Computed values

| Formula | Space group | Theory | Formation energy [eV per atom] | experiment |
|---|---|---|---|---|
| Co5NiGa6 | Cmmm | r2SCAN | -0.22 | - |
| MgCl2·4H2O | Pbcn | r2SCAN+rVV10 | -1.35 | formation enthalpy = -1.312 eV/atom (298.15 K, solution calorimetry) |
| Zr2Pd4In3 | P-3m1 | r2SCAN | -0.62 | - |
| Ni₂RhPdGe₂ | P4mm, tetragonal | r2SCAN | -0.44 | - |
| Sr₃MnHf₂O₉ | P3̄m1, trigonal | r2SCAN+U | -3.33 | - |
| Ba₂Bi₃ | P4/mbm, tetragonal | r2SCAN+rVV10 | -0.90 | - |
| RbLiPuTe₃ | Cmcm, orthorhombic | r2SCAN+rVV10 | -1.22 | - |
| Ca₃Ga₄Si₂ | C2/m, monoclinic | r2SCAN | -0.46 | - |
| YZrRu₆B₄ | Pmmm, orthorhombic | r2SCAN | -0.51 | - |
| MgCoGa | Imma, orthorhombic | r2SCAN | -0.20 | - |
| Zr₅TiAu₂ | P4̄m2, tetragonal | r2SCAN | -0.36 | - |
| HfTi3Rh6 | P21/m | r2SCAN | -0.85 | - |
| ZrTiCu | I4mm | r2SCAN | -0.11 | - |
| BaIrAl9 | P63/mmc | r2SCAN | -0.41 | - |
| CaMgNp2O8 | Cmmm | r2SCAN | -3.12 | - |
| AuSc₄Se₃ | P2/c, monoclinic | r2SCAN | -1.55 | - |
| CrSe₃ | P2₁/m, monoclinic | r2SCAN+rVV10 | -0.42 | - |
| Rb₂CdI₂Cl₂ | Ama2, orthorhombic | r2SCAN+rVV10 | -1.62 | - |
| YZn₃ | Pmmn, orthorhombic | r2SCAN | -0.37 | YZn3 (Pnma): formation enthalpy = -158.2 kJ/mol (powder, 298 K, zinc vapour pressure by dew point) |
| Hf₃Ni₄As₄ | Pm, monoclinic | r2SCAN | -0.79 | - |
| Sc₂RuSi₂ | P4/mbm, tetragonal | r2SCAN | -0.90 | - |
| Na3PaF8 | Pm-3m | r2SCAN | -3.61 | - |
| Y₄SiAs₂Se | I4̄m2, tetragonal | r2SCAN | -1.67 | - |
| Sc₂AuGa | P4/mmm, tetragonal | r2SCAN | -0.75 | - |